DFT results

According to r²SCAN, Ho1 Li1 O2 (P3m1, trigonal) has a ΔH<sub>f</sub> of -3.15 eV per atom.

According to r²SCAN+D4, ordered AuBr<sub>0.75</sub>Cl<sub>0.25</sub> (Imm2, orthorhombic) has a ΔH<sub>f</sub> of -0.16 eV per atom.

At the r²SCAN level, NbW5B4 (Pmm2) (no spin) shows a ΔH<sub>f</sub> of -0.38 eV per atom.

At the PBE level, Al8 Ba1 Co1 (Fm-3m, cubic) shows a ΔH<sub>f</sub> of -0.22 eV per atom.

According to r²SCAN+U, Ac1 Co1 O3 (Pm-3m, cubic) has a ΔH<sub>f</sub> of -2.54 eV per atom.

According to PBE, Na4OBr2 (I4/mmm) has a ΔH<sub>f</sub> of -1.44 eV per atom.

According to r²SCAN, Cu1 Ni1 O2 (I4<sub>1</sub>/amd, tetragonal) has a ΔH<sub>f</sub> of -0.94 eV per atom.

At the r²SCAN+U level, Co1 F4 Mn1 (Cmmm, orthorhombic) shows a ΔH<sub>f</sub> of -2.66 eV per atom.

At the r²SCAN level, As1 Rh2 (P4/nmm, tetragonal) shows a ΔH<sub>f</sub> of -0.36 eV per atom.

At the PBE level, Dy1 Rh2 Si1 (Cmcm, orthorhombic) shows a ΔH<sub>f</sub> of -1.03 eV per atom.

At the r²SCAN level, Al3 Na4 O13 Si3 (C2, monoclinic) shows a ΔH<sub>f</sub> of -2.77 eV per atom.

According to HSE06, CuAu-ordered copper aluminum diselenide has a ΔH<sub>f</sub> of -0.80 eV per atom.

At the PBE level, Ag2 Cs12 S5 (C2/m, monoclinic) shows a ΔH<sub>f</sub> of -0.77 eV per atom.

At the r²SCAN level, Al5 Ce1 Cu2 (Immm, orthorhombic) shows a ΔH<sub>f</sub> of -0.40 eV per atom.

According to r²SCAN, bismuth(III) selenide (R-3c, rhombohedral) has a ΔH<sub>f</sub> of -0.37 eV per atom. Measurements on Bi2Se3 (R-3m) find a formation enthalpy of -33.9 kcal/mol (298 K, free-energy function of solid estimated, Knudsen effusion).

At the r²SCAN+U level, Fe1 La2 O6 Sc1 (R-3, rhombohedral) shows a ΔH<sub>f</sub> of -3.35 eV per atom.

At the r²SCAN+D4 level, VIOF6 (P-1) shows a ΔH<sub>f</sub> of -2.23 eV per atom.

According to PBEsol, sodium orthoborate (P-1, triclinic) has a ΔH<sub>f</sub> of -1.97 eV per atom.

At the HSE06+D3 level, RbVCl3 (P63/mmc) shows a ΔH<sub>f</sub> of -2.08 eV per atom.

At the HSE06 level, LuO(OH) (Pca21) shows a ΔH<sub>f</sub> of -2.69 eV per atom.

According to r²SCAN+U, bismuth chromite (Fd-3m, cubic) has a ΔH<sub>f</sub> of -1.69 eV per atom.

At the r²SCAN level, KCu3PtO6 (R-3m) shows a ΔH<sub>f</sub> of -0.86 eV per atom.

According to r²SCAN+D4, F5 Li1 Te1 (P4/n, tetragonal) has a ΔH<sub>f</sub> of -2.54 eV per atom.

According to r²SCAN+U, Li5Ni2F12 (P312) has a ΔH<sub>f</sub> of -2.49 eV per atom.

According to r²SCAN+U, F15 V3 Zr2 (P2/m, monoclinic) has a ΔH<sub>f</sub> of -3.50 eV per atom.

At the rev-vdW-DF2 level, cubic dizirconium carbide shows a ΔH<sub>f</sub> of -0.70 eV per atom.

According to r²SCAN+rVV10, Hf5NiSb3 (P63/mcm) has a ΔH<sub>f</sub> of -0.61 eV per atom.

According to r²SCAN+U, F12 K4 Mn3 (Cmmm, orthorhombic) has a ΔH<sub>f</sub> of -3.01 eV per atom.

According to vdW-DF-cx, 6R-lead(II) iodide has a ΔH<sub>f</sub> of -0.61 eV per atom. When PbI2 (P-3m1) is measured, the formation enthalpy is -175.5 kJ/mol, or -0.6063 eV/atom (standard enthalpy quoted from a thermochemical table).

According to PBE, Ba1 Pd1 Sn3 (I4mm, tetragonal) has a ΔH<sub>f</sub> of -0.64 eV per atom.

According to r²SCAN, Co1 O5 Ra4 (P4/nmm, tetragonal) has a ΔH<sub>f</sub> of -2.25 eV per atom.

According to r²SCAN+rVV10, H1 La1 S1 (P6<sub>3</sub>/mmc, hexagonal) has a ΔH<sub>f</sub> of -1.88 eV per atom.